MS2 run on LaNi intermetallic (space group Cmcm) finished: heat of formation = -0.21 eV atom⁻¹ [experimental value: formation enthalpy -49.6 kJ/mol (298 K, high temperature calorimetry)]
vdW-DF2 run on fcc Ni finished: shear modulus (isotropic average) = 69.7 GPa, isotropic modulus of elasticity E = 182 GPa, ν (polycrystalline) = 0.306, second-order elastic constant C11 = 218 GPa, second-order elastic constant C12 = 126 GPa, second-order elastic constant C13 = 126 GPa [experimental value: shear modulus 80 GPa, Young's modulus 207 GPa (bulk), Poisson's ratio 0.31 (polycrystal, 295 K), C11 246.5 GPa (cubic, single crystal, 298 K), C12 152 GPa (fcc, single crystal)]
CAM-B3LYP run on SrCu2O2 (strontium copper oxide) (space group I41/amd), at the r2SCAN geometry finished: calculated direct gap Eg^dir = 6.14 eV [experimental value: optical gap 3.34 eV (at an unstated temperature, by spectroscopic ellipsometry, on a polycrystal)]
LDA run on Ca2N (calcium nitride) (space group R-3m) finished: second-order elastic constant C33 = 60.7 GPa, second-order elastic constant C44 = 3.8 GPa, second-order elastic constant C66 = 40.0 GPa
PET-OMat, harmonic, on a structure that the potential relaxed and DFT didn't run on TmTe (space group Fm-3m) (remark: without LO-TO splitting) finished: ω_max(Γ) = 145 cm⁻¹ [experimental value: zone-centre TO phonon 115 cm⁻¹ (IR reflectivity)]
PBE run on P2Se5 (space group P21/c) finished: heat of formation = -0.02 eV atom⁻¹
HSE06+D3 run on cubic RbBH4 (space group F-43m) finished: calculated direct gap Eg^dir = 7.39 eV
vdW-DF3-opt2 run on GdFe3(BO3)4 (space group R32) finished: heat of formation = -2.25 eV atom⁻¹